Calculated properties

Na2CaMgAs2 [P-4m2] by hybrid DFT (HSE06) => electron effective mass 0.16 electron masses
Ca3Zn2Ga [P4/mmm], +1% biaxial strain parallel to (100), zero out-of-plane strain by HISS => calculated band gap 0.00 eV
BaMgAg2V2O8 [P-3] by PET-OMAD-S (machine-learned potential) => lowest optical phonon at the zone centre (negative if imaginary) 25.68 cm⁻¹
yttrium monoaluminate (YAlO3) [R32] by DFT (r2SCAN) => density 4.787 g/cm³, mean distance to the nearest neighbour 2.007 Å, lattice constant a 5.349 Å, lattice constant c 13.77 Å, mean distance from the Y site to its 6 nearest neighbours 2.268 Å; vs measured: YAlO3 (perovskite, Pnma): density = 5.37 g/cm³ (single crystal)
ordered Si0.25Ge0.75O2 [P-4] by r2SCAN50 => calculated band gap 10.10 eV
CuHf2As3 [P-4m2] by DFT (r2SCAN) => density of states within about 0.2 eV of the Fermi level 0.334 states/eV per atom
HfPt2Se5Te [P3m1] by r2SCAN+D3(BJ) => volume 23.6 Å³ per atom
Sn2S2SeTe [Pm] by DFT (LDA) => density of states within about 0.4 eV of the Fermi level 0.191 states/eV per atom
FeIr3 [P4/mmm], biaxially strained by +2.25% in the (001) plane by BEEF-vdW => density of states within about 0.4 eV of the Fermi level 1.133 states/eV per atom, largest spin moment on one atom 2.811 μB, energy relative to the unstrained cell 17.87 meV/atom, mean in-plane stress, positive in tension 8.636 GPa
C4S6 [P21/c] by rVV10 => lattice constant a 5.753 Å, lattice constant b 6.691 Å, lattice constant c 10.43 Å, density 2.090 g/cm³, mean distance to the nearest neighbour 1.637 Å, β of the conventional cell 108.0 °; vs measured: a = 5.805 Å (293 K, X-ray diffraction, on the paper's own axes)
Ag2B2Se3S [P1] by DFT (r2SCAN) => density 4.915 g/cm³, mean distance to the nearest neighbour 2.119 Å, lattice constant a 5.434 Å, lattice constant b 6.000 Å, lattice constant c 6.110 Å, mean distance from S to its 2 nearest neighbours 1.914 Å
RbCdBiF6 [P312] by DFT (LDA) => volume 19.2 Å³ per atom
InB3N2As2 [Amm2] by hybrid DFT (HSE06) (remark: doubtful: it relaxed to a cell whose proportions differ from the given one's by over 8%) => formation energy 0.26 eV per atom
Sr3BaS4 [Pm-3m] by DFT (r2SCAN) (remark: without LO-TO splitting) => highest zone-center phonon 228 cm⁻¹
CrFeB2 [Amm2] by DFT (r2SCAN) => formation energy -0.35 eV per atom
K2BaSnI6 [R3], -1.6% uniaxial strain parallel to [11-20] by DFT (r2SCAN) => energy relative to the unstrained cell 0.366 meV/atom, uniaxial stress, positive in tension -0.145 GPa
KLiZrF6 [P312] by SCAN0 => calculated smallest direct gap 10.74 eV
CsCl-type CoSi [Pm-3m] by DFT (LDA) => density of states within about 0.2 eV of the Fermi level 1.005 states/eV per atom, mean Fermi velocity 2.578 10⁵ m/s, spin polarisation near the Fermi level -25.93 %, largest spin moment on one atom 0.188 μB
NiAs-type scandium monotelluride by optB88-vdW (remark: without LO-TO splitting) => highest zone-center phonon 201 cm⁻¹
SnPtMo2S8 [P-6m2] by GFN1-xTB (tight binding) (remark: doubtful: it relaxed to a cell whose proportions differ from the given one's by over 8%) => volume 17.2 Å³ per atom
Ni3FeAl4 [P4/mmm] by MS-B86bl => volume 11.8 Å³ per atom
TaTiC2 [P4/mmm] by DFT (LDA) => density of states within about 0.2 eV of the Fermi level 0.291 states/eV per atom, mean Fermi velocity 6.893 10⁵ m/s
rock-salt zirconium(III) nitride [Fm-3m], +3% biaxial strain parallel to (111), zero out-of-plane strain by DFT (LDA) => density of states within about 0.2 eV of the Fermi level 0.338 states/eV per atom, mean Fermi velocity 9.843 10⁵ m/s, Drude plasma energy (mean over directions) 8.535 eV, Drude plasma energy (in the basal plane) 8.509 eV, Drude plasma energy (along c) 8.586 eV, resistivity times mean free path, ρλ (mean over directions) 6.863 10⁻¹⁶ Ω m²; vs measured: ZrN (Fm-3m): plasma energy = 8.08 eV (film, Drude-Lorentz fit to a published dielectric function), plasma energy = 7.66 eV (film, 295 K, Drude-Lorentz fit to published optical spectra), plasma energy = 7.35 eV (film, 295 K, Drude-Lorentz fit to published optical spectra)
Sr2TiSnO6 [C2/m] by SOGGA => volume 12.5 Å³ per atom